First-principles data

Calculations on Cs<sub>4</sub>KSiBiAs<sub>2</sub> (space group P2<sub>1</sub>/m) (temperature: 300) with r²SCAN yield a lattice thermal conductivity along [001] at room temperature obtained by solving the BTE with r2SCAN force constants of 0.23 W/(m·K).

With r²SCAN, we obtain for Ti<sub>2</sub>WAl (space group P4/mmm) a bulk modulus B<sub>0</sub> of 153 GPa.

Calculations on Te<sub>3</sub>S (space group P3<sub>1</sub>21) (temperature: 300) with derived from AMSET without the carriers' screening of phonons (r2SCAN's bands fitted to HSE06's, with spin-orbit coupling), and from the phonons' Boltzmann equation (r2SCAN+rVV10) yield a maximum n-type thermoelectric figure of merit at 600 K (κ<sub>L</sub> scaled from 300 K) of 1.16.

Calculations on Pb6Lu2O9 (space group Cccm) with r2SCAN with independent particles and HSE06's gap, at long wavelengths yield an IPA birefringence Δn(0) in the static limit of 0.085 and a static refractive index in the independent-particle approximation of 2.30.

Calculations on Sc<sub>2</sub>HfO<sub>5</sub> (space group C2/c) (temperature: 300) with Boltzmann equation in r2SCAN yield an average lattice thermal conductivity at room temperature (r2SCAN) of 8 W/(m·K), a r2SCAN BTE phonon thermal conductivity κ<sub>ph</sub> in the direction of poorest heat conduction at room temperature of 7.06 W/(m·K), an anisotropy factor κ<sub>lat</sub>(max)/κ<sub>lat</sub>(min) at room temperature from the BTE with the r2SCAN meta-GGA of 1.35, an average frequency-normalised phonon linewidth at room temperature (Boltzmann transport, r2SCAN) of 1.75 % and a ratio of coherence conductivity κ<sub>c</sub> to total lattice thermal conductivity κ<sub>L</sub> at room temperature (BTE with the r2SCAN functional) of 5.83 %.

Calculations on LuSn<sub>3</sub> (space group Cmcm) (spin-orbit: if heavy) with Eliashberg theory (on r2SCAN's linear response, with PBEsol's spin-orbit correction) yield an isotropic Migdal–Eliashberg critical temperature of 0.2 K, a T<sub>c</sub> (anisotropic Eliashberg, r2SCAN, any SOC correction included) of 0.2 K, a λ<sub>e</sub>-ph of 0.40, an α²F-weighted log-average phonon energy from r2SCAN, including any correction for SOC of 10.9 meV, a linear specific heat coefficient γ<sub>el</sub> (r2SCAN, incl. any SOC correction) of 4.67 mJ/(mol K²) and a r2SCAN London penetration depth λ<sub>L</sub> in the clean limit, including any SOC correction of 49 nm.

With linear response in r2SCAN, we obtain for the dysprosium copper silicide DyCu₂Si₂ (space group I4/mmm) an EPC constant λ calculated with r2SCAN of 0.23.

Calculations on Gd<sub>2</sub>MgBe<sub>2</sub>Si<sub>2</sub>O<sub>10</sub> (space group P2<sub>1</sub>/c) with r²SCAN (remark: the magnetic order is undecided) yield a maximum local magnetic moment of 6.88 μB, a net magnetization of 0.00 T and an energy of the lowest non-ferromagnetic order relative to the ferromagnetic state of 0.0 meV per magnetic atom.

Calculations on Mg<sub>2</sub>Rh<sub>3</sub>Sb (space group R-3m) with GGA-PBEsol yield a bulk modulus B<sub>0</sub> of 143 GPa.

Calculations on V<sub>2</sub>Mn<sub>5</sub>Co<sub>2</sub>Ga<sub>3</sub> (space group Immm) with r²SCAN yield a bulk modulus B<sub>0</sub> of 109 GPa.

With r2SCAN+rVV10, from the optical spectrum, we obtain for K<sub>2</sub>Ag<sub>2</sub>Au (space group Immm) an intraband plasma frequency of 4.17 eV.

With Boltzmann equation in r2SCAN+U, we obtain for Ni<sub>2</sub>VO<sub>4</sub>F (space group P2<sub>1</sub>/c) (temperature: 300) a mean fractional phonon linewidth ⟨Γ/ω⟩ at room temperature from r²SCAN+U of 1.6 % and a relative coherence contribution to the lattice thermal conductivity at room temperature (r2SCAN+U) of 6 %.

Calculations on Cu<sub>2</sub>Ti<sub>3</sub>O<sub>8</sub> (space group C2/m) with Boltzmann equation in r2SCAN+U yield a wave-like tunneling fraction of the lattice thermal conductivity at room temperature from the Boltzmann transport equation with r2SCAN+U of 18.85 % and a mean relative phonon linewidth at room temperature (BTE, r2SCAN+U) of 5.34 %.

With r²SCAN, we obtain for Ac<sub>2</sub>Ge<sub>2</sub>O<sub>7</sub> (space group P2<sub>1</sub>/c) a shear modulus μ of 35 GPa and an elastic modulus (E) of 91 GPa.

With r2SCAN+rVV10, we obtain for monoclinic Ga<sub>2</sub>Se<sub>3</sub> an average volume per atom of 24.6 A^3/atom. As measured, it has a volume of 24.56 Å³/atom (diffraction).

Calculations on SrRh<sub>2</sub>Bi<sub>2</sub> (space group P4/nmm) with r²SCAN yield a formation enthalpy of -0.47 eV/atom.